HfSSe (P3m1)
functional: HSE06+D3(BJ)
volume: 22.2 Å³ per atom

tetragonal AgAuSc (No. 107)
functional: WC
density of states within about 0.2 eV of the Fermi level: 0.378 states/eV per atom
mean Fermi velocity: 5.362 10⁵ m/s

monoclinic AsBi3S3Te3 (No. 6)
functional: r²SCAN+D3(BJ)
hole mass (harmonic mean over directions): 0.241 m_e

Ti6O (P-31m), +3.6% uniaxial strain along [0001]
functional: r²SCAN-L
volume: 15.6 Å³ per atom
lab value: unstrained Ti6O (P-31m): volume = 15.43 Å³/atom (diffraction)